First-principles data

GaBa in R-3m by r²SCAN+rVV10 (remark: metallic, and in good metals electrons carry most of the heat) → electronic thermal conductivity by Wiedemann Franz at 300 K (PBEsol) 8.1 W/(m K), bulk over shear modulus 2.12, longitudinal sound speed 2.73 km/s, transverse sound speed 1.47 km/s, mean sound speed 1.64 km/s, Debye temperature 144 K, minimum lattice thermal conductivity 0.28 W/(m K)
Ni5Ga3 in Cmmm by DFT-r2SCAN (remark: metallic, and in good metals electrons carry most of the heat) → electronic thermal conductivity by Wiedemann Franz at 300 K 53 W/(m K), bulk over shear modulus 2.51, longitudinal sound speed 5.63 km/s, transverse sound speed 2.87 km/s, mean sound speed 3.22 km/s, Debye temperature 425 K, minimum lattice thermal conductivity 1.2 W/(m K)
Al2ZnAu2CuSc2 in P-4m2 by DFT-r2SCAN (remark: metallic, and in good metals electrons carry most of the heat) → electronic thermal conductivity by Wiedemann Franz at 300 K (PBEsol) 36 W/(m K), bulk over shear modulus 3.22, longitudinal sound speed 4.49 km/s, transverse sound speed 2.10 km/s, mean sound speed 2.37 km/s, Debye temperature 277 K, minimum lattice thermal conductivity 0.75 W/(m K)
CsCl-type TlLa in Pm-3m by DFT-r2SCAN (remark: metallic, and in good metals electrons carry most of the heat) → electronic thermal conductivity by Wiedemann Franz at 300 K 13 W/(m K), bulk over shear modulus 2.98, longitudinal sound speed 2.88 km/s, transverse sound speed 1.39 km/s, mean sound speed 1.56 km/s, Debye temperature 147 K, minimum lattice thermal conductivity 0.32 W/(m K)
CaPd5Si in P4/mmm by DFT-r2SCAN (remark: metallic, and in good metals electrons carry most of the heat) → electronic thermal conductivity by Wiedemann Franz at 300 K 96 W/(m K), bulk over shear modulus 2.78, longitudinal sound speed 4.73 km/s, transverse sound speed 2.33 km/s, mean sound speed 2.62 km/s, Debye temperature 308 K, minimum lattice thermal conductivity 0.81 W/(m K)
Ti3O in P-31c by DFT-r2SCAN (remark: metallic, and in good metals electrons carry most of the heat) → electronic thermal conductivity by Wiedemann Franz at 300 K (PBEsol) 5.8 W/(m K), bulk over shear modulus 3.09, longitudinal sound speed 6.97 km/s, transverse sound speed 3.31 km/s, mean sound speed 3.73 km/s, Debye temperature 466 K, minimum lattice thermal conductivity 1.3 W/(m K)
ZnCu6Ni in P4/mmm by DFT-r2SCAN (remark: metallic, and in good metals electrons carry most of the heat) → electronic thermal conductivity by Wiedemann Franz at 300 K 180 W/(m K), bulk over shear modulus 2.83, longitudinal sound speed 5.14 km/s, transverse sound speed 2.52 km/s, mean sound speed 2.83 km/s, Debye temperature 373 K, minimum lattice thermal conductivity 1.1 W/(m K)
TiNi2Si in P63/mmc by DFT-r2SCAN (remark: metallic, and in good metals electrons carry most of the heat) → electronic thermal conductivity by Wiedemann Franz at 300 K 19 W/(m K), bulk over shear modulus 1.92, longitudinal sound speed 7.23 km/s, transverse sound speed 4.01 km/s, mean sound speed 4.47 km/s, Debye temperature 575 K, minimum lattice thermal conductivity 1.6 W/(m K)
Th3P4-type La3S4 by DFT-r2SCAN (remark: metallic, and in good metals electrons carry most of the heat) → electronic thermal conductivity by Wiedemann Franz at 300 K 2.1 W/(m K), bulk over shear modulus 2.98, longitudinal sound speed 4.60 km/s, transverse sound speed 2.22 km/s, mean sound speed 2.49 km/s, Debye temperature 257 K, minimum lattice thermal conductivity 0.60 W/(m K) [experimental value: Debye temperature 227 K (calorimetric, low-temperature heat capacity)]
Sc3BiTe2 in I4/mmm by r²SCAN+rVV10 (remark: metallic, and in good metals electrons carry most of the heat) → electronic thermal conductivity by Wiedemann Franz at 300 K (r2SCAN) 16 W/(m K), bulk over shear modulus 1.84, longitudinal sound speed 4.26 km/s, transverse sound speed 2.39 km/s, mean sound speed 2.66 km/s, Debye temperature 268 K, minimum lattice thermal conductivity 0.58 W/(m K)
InZn2PdSr in Imm2 by DFT-r2SCAN (remark: metallic, and in good metals electrons carry most of the heat) → electronic thermal conductivity by Wiedemann Franz at 300 K 32 W/(m K), bulk over shear modulus 3.30, longitudinal sound speed 3.57 km/s, transverse sound speed 1.66 km/s, mean sound speed 1.87 km/s, Debye temperature 199 K, minimum lattice thermal conductivity 0.49 W/(m K)
In2Pd4LaSr in P-6m2 by DFT-r2SCAN (remark: metallic, and in good metals electrons carry most of the heat) → electronic thermal conductivity by Wiedemann Franz at 300 K 43 W/(m K), bulk over shear modulus 2.28, longitudinal sound speed 3.55 km/s, transverse sound speed 1.87 km/s, mean sound speed 2.09 km/s, Debye temperature 219 K, minimum lattice thermal conductivity 0.50 W/(m K)
Al3RhSc3Si2 in P-62m by DFT-r2SCAN (remark: metallic, and in good metals electrons carry most of the heat) → electronic thermal conductivity by Wiedemann Franz at 300 K 18 W/(m K), bulk over shear modulus 1.35, longitudinal sound speed 7.59 km/s, transverse sound speed 4.63 km/s, mean sound speed 5.12 km/s, Debye temperature 593 K, minimum lattice thermal conductivity 1.4 W/(m K)
ZnAgHf4 in P4/mmm by DFT-r2SCAN (remark: metallic, and in good metals electrons carry most of the heat) → electronic thermal conductivity by Wiedemann Franz at 300 K 18 W/(m K), bulk over shear modulus 1.85, longitudinal sound speed 4.09 km/s, transverse sound speed 2.29 km/s, mean sound speed 2.55 km/s, Debye temperature 279 K, minimum lattice thermal conductivity 0.65 W/(m K)
ZnAgYCa in P4mm by DFT-r2SCAN (remark: metallic, and in good metals electrons carry most of the heat) → electronic thermal conductivity by Wiedemann Franz at 300 K 23 W/(m K), bulk over shear modulus 1.87, longitudinal sound speed 4.03 km/s, transverse sound speed 2.25 km/s, mean sound speed 2.51 km/s, Debye temperature 259 K, minimum lattice thermal conductivity 0.57 W/(m K)
ScBaO3 in Pm-3m by DFT-r2SCAN (remark: metallic, and in good metals electrons carry most of the heat) → electronic thermal conductivity by Wiedemann Franz at 300 K 17 W/(m K), bulk over shear modulus 2.54, longitudinal sound speed 6.08 km/s, transverse sound speed 3.09 km/s, mean sound speed 3.46 km/s, Debye temperature 422 K, minimum lattice thermal conductivity 1.1 W/(m K)